NbWMo2S8 in Pmm2, -2% uniaxial strain along [010] by rev-vdW-DF2 → unit-cell parameter a 3.214 angstrom, lattice constant b 11.93 angstrom, lattice parameter c 5.569 angstrom, mass per unit volume 5.639 g/cm³, average nearest-neighbour interatomic distance 2.417 angstrom, shortest Nb–X distance (X in the first shell) 2.442 angstrom
CoAl3 in Pm-3m, -1.2% uniaxial strain along [111] by GGA-PBEsol → unit-cell parameter a 3.756 angstrom, mass per unit volume 4.383 g/cm³, average nearest-neighbour interatomic distance 2.643 angstrom, shortest Co–X distance (X in the first shell) 2.643 angstrom, longest Co bond length in the first coordination shell 2.670 angstrom, mean lateral strain ε_lat 0.338 %
Hg₆S₂Se₃Te in P3m1, +2% isotropic strain within the (0001) plane by r²SCAN → unit-cell parameter a 4.442 angstrom, lattice parameter c 21.06 angstrom, mass per unit volume 7.533 g/cm³, average nearest-neighbour interatomic distance 2.656 angstrom, shortest Te–X distance (X in the first shell) 2.795 angstrom, longest Te bond length in the first coordination shell 2.859 angstrom
In4PAs3 in Pmm2, +1.2% biaxial strain in the (001) plane by GGA-PBEsol → unit-cell parameter a 4.322 angstrom, lattice constant b 8.656 angstrom, lattice parameter c 5.941 angstrom, mass per unit volume 5.342 g/cm³, average nearest-neighbour interatomic distance 2.604 angstrom, shortest As–X distance (X in the first shell) 2.637 angstrom
ordered NbMoS₂.₅Se₁.₅ in P3m1 by r2SCAN+D3(BJ) → unit-cell parameter a 3.292 angstrom, lattice parameter c 25.01 angstrom, mass per unit volume 5.484 g/cm³, average nearest-neighbour interatomic distance 2.478 angstrom, shortest S–X distance (X in the first shell) 2.430 angstrom, longest S bond length in the first coordination shell 2.444 angstrom
ordered Sc₀.₂₅Ga₀.₅Al₀.₂₅N in Pm, uniaxially strained by +1% along [010] by GGA-PBE → unit-cell parameter a 5.239 angstrom, lattice constant b 3.301 angstrom, lattice parameter c 5.660 angstrom, mass per unit volume 4.537 g/cm³, average nearest-neighbour interatomic distance 1.951 angstrom, shortest Al–X distance (X in the first shell) 1.889 angstrom
LuPdIn in P-62m by r²SCAN → unit-cell parameter a 7.627 angstrom, lattice parameter c 3.713 angstrom, mass per unit volume 10.55 g/cm³, average nearest-neighbour interatomic distance 2.837 angstrom, shortest In–X distance (X in the first shell) 2.733 angstrom, longest In bond length in the first coordination shell 2.848 angstrom; vs lab value: a = 7.629, c = 3.684 Å (Fe2P type)
Mo₂W in P-3m1 by LDA → unit-cell parameter a 4.412 angstrom, lattice parameter c 2.700 angstrom, mass per unit volume 13.71 g/cm³, average nearest-neighbour interatomic distance 2.699 angstrom
HfZrTiN3 in P3m1, -1% uniaxial strain along [0001] by GGA-PBEsol → unit-cell parameter a 3.147 angstrom, lattice parameter c 7.559 angstrom, mass per unit volume 9.208 g/cm³, average nearest-neighbour interatomic distance 2.189 angstrom, shortest Zr–X distance (X in the first shell) 2.240 angstrom, longest Zr bond length in the first coordination shell 2.278 angstrom
ordered NiSn₀.₇₅Si₀.₂₅ in Pm, -1.5% isotropic strain within the (010) plane by r²SCAN → unit-cell parameter a 5.658 angstrom, lattice constant b 3.684 angstrom, lattice parameter c 5.915 angstrom, mass per unit volume 8.338 g/cm³, average nearest-neighbour interatomic distance 2.417 angstrom, shortest Si–X distance (X in the first shell) 2.250 angstrom
ordered Hf₀.₂₅Zr₀.₅Ti₀.₂₅O₂ in Pmm2 by GGA-PBEsol → unit-cell parameter a 3.528 angstrom, lattice constant b 3.530 angstrom, lattice parameter c 10.29 angstrom, mass per unit volume 6.955 g/cm³, average nearest-neighbour interatomic distance 2.026 angstrom
LaNi2P2 in I4/mmm, +1% uniaxial strain along [110] by GGA-PBE → unit-cell parameter a 4.024 angstrom, lattice parameter c 9.612 angstrom, mass per unit volume 6.789 g/cm³, average nearest-neighbour interatomic distance 2.471 angstrom, shortest La–X distance (X in the first shell) 3.095 angstrom, longest La bond length in the first coordination shell 3.134 angstrom; vs lab value: unstrained LaNi2P2 (I4/mmm): a = 4.007, c = 9.632 Å (diffraction)